monoclinic ordered Sn0.25Ge0.25Si0.5O2 (C2), V_O× defect (site 2 of 4), calculated in a cell of 24 atoms; HSE06@PBE; theoretical largest gap near EF: 4.822 eV; theoretical gap between the highest occupied and lowest unoccupied levels: 4.822 eV
triclinic ordered In0.5Ga0.5Se0.75Te0.25 (P1), In_Ga× defect (next to 1 Ga and 3 Se), biaxial ε∥ = +1%, (100) plane in the ordered lattice's basis, cell size 32 atoms; r²SCAN+rVV10; theoretical largest gap near EF: 0.618 eV; theoretical gap between the highest occupied and lowest unoccupied levels: 0.618 eV
LaLiOS (P4/nmm); PBE0; theoretical largest gap near EF: 4.886 eV; theoretical gap between the highest occupied and lowest unoccupied levels: 4.886 eV
stishovite (SiO2) (P42/mnm), F substituting for O, 1 in 16; DFT (PBEsol); theoretical largest gap near EF: 4.226 eV; theoretical gap between the highest occupied and lowest unoccupied levels: 0.000 eV; vs lab value: undoped SiO2 (P42/mnm): optical gap 8.75 eV (single crystal, 290 K, optical absorption threshold)
monoclinic ordered AlP0.375As0.625 (Cm); PBEsol0; theoretical largest gap near EF: 2.731 eV; theoretical gap between the highest occupied and lowest unoccupied levels: 2.731 eV
trigonal Li2ZrN2 (P-3m1); revPBE; theoretical largest gap near EF: 1.733 eV; theoretical gap between the highest occupied and lowest unoccupied levels: 1.733 eV
monoclinic ordered AlP0.5As0.5 (Cm), Cd_Al defect (site 5 of 6), 5.56% Cd-doped; rev-vdW-DF2; theoretical largest gap near EF: 1.260 eV; theoretical gap between the highest occupied and lowest unoccupied levels: 0.000 eV
GaB2As3 (P3m1), Si substituting for B (site 1 of 2), 1 in 8; PBE0; theoretical largest gap near EF: 0.586 eV; theoretical gap between the highest occupied and lowest unoccupied levels: 0.000 eV